Within HSE06, CaGeF6 (space group Imma, no. 74) is found to have a computed energy gap of 6.87 eV.
Cu2Se (space group P4_32_12, no. 96) was studied in HSE06, where its computed energy gap equals 1.18 eV. When Cu2Se (α, Fm-3m) is measured, the band gap is 1.25 eV.
Within HSE06, KCoF4 (space group Cmcm, no. 63) is found to have a computed energy gap of 4.35 eV.
Within PBE, trirutile LiFe2F6 (space group P4_2/mnm, no. 136) is found to have a computed energy gap of 0.26 eV.
Within HSE06, RbZnAs (space group P6_3/mmc, no. 194) is found to have a computed energy gap of 1.09 eV.
Within r2SCAN+rVV10, vacancy-ordered double perovskite Cs2PtCl6 is found to have a computed energy gap of 2.17 eV. Experiment gives it an optical gap of 2.16 eV (powder).
LiAg3HfSe4 (space group P-43m) was studied in r2SCAN+rVV10, where its computed energy gap equals 1.62 eV.
Within HSE06, KTl2AsCl6 (space group C2/m) is found to have a computed energy gap of 3.39 eV.
cubic SrSi2 was studied in HSE06, where its computed energy gap equals 0.05 eV. Experiment gives it a band gap of 0.04 eV (SrSi2 type, thermal gap from carrier density at 180-300 K, Hall carrier density).
Within PBE, Ca5Ge3 (space group I4/mcm, no. 140) is found to have a computed energy gap of 0.00 eV.
Within r2SCAN+rVV10, BaPdCl6 (space group C2/c, no. 15) is found to have a computed energy gap of 1.44 eV.
Cs3Ag3Bi2 (space group P-3m1) was studied in r2SCAN+rVV10, where its computed energy gap equals 1.50 eV.
ScTa2N3 (space group P6_3/mmc, no. 194) was studied in r²SCAN, where its computed energy gap equals 0.00 eV.
Within GW (G0W0 from r2SCAN), KYSiSe4 (space group P2_1, no. 4) (start: r²SCAN) is found to have a computed energy gap of 3.79 eV.
Ba2PbTeO6 (space group C2/m, no. 12) was studied in HSE06, where its computed energy gap equals 2.95 eV.
Rb2TlAlH6 (space group Fm-3m, no. 225) was studied in HSE06, where its computed energy gap equals 1.26 eV.
Within HSE06, Tl2PbTe2 (space group R-3m, no. 166) is found to have a computed energy gap of 0.41 eV.
BiTeCl (space group P6_3mc, no. 186) was studied in HSE06, where its computed energy gap equals 1.83 eV. Experimentally, BiTeCl (P63mc) has a band gap of 0.77 eV (an absorption edge that doping may raise slightly, at 5 K, by infrared transmission, on thin flakes).
CaGaSiH (space group P3m1) was studied in HSE06, where its computed energy gap equals 0.76 eV.
Within HSE06, SrB2P2O9 (space group C2, no. 5) is found to have a computed energy gap of 7.46 eV.
NaLi5B2N4 (space group Cmcm, no. 63) was studied in r²SCAN, where its computed energy gap equals 3.70 eV.
Within r²SCAN, Co5Fe4Ge3O16 (space group C2, no. 5) is found to have a computed energy gap of 0.23 eV.
ThMnC2 (space group Amm2, no. 38) was studied in r²SCAN, where its computed energy gap equals 0.00 eV.
Within r²SCAN, Mn2RuPd6Pt3 (space group P-3m1) is found to have a computed energy gap of 0.00 eV.
NiSeS (space group Pca2_1, no. 29) was studied in HSE06, where its computed energy gap equals 0.92 eV.
Within HSE06, Cs3HgBr5 (space group Pnma, no. 62) is found to have a computed energy gap of 3.38 eV.
Within PBE, Li3Tl (space group Fm-3m) is found to have a computed energy gap of 0.00 eV.
Cs5Zr2I2F11 (space group I4/mmm) was studied in r²SCAN, where its computed energy gap equals 3.82 eV.
LaCuMgSeS2 (space group Cmcm, no. 63) was studied in HSE06, where its computed energy gap equals 1.92 eV.
NaLa2SbO6 (space group R-3, no. 148) was studied in r2SCANh, where its computed energy gap equals 5.72 eV.
Within r²SCAN, La3Pd4Ga7 (space group Immm) is found to have a computed energy gap of 0.00 eV.
Within HSE06, BaMn2SbO6 (space group P1, no. 1) is found to have a computed energy gap of 1.97 eV.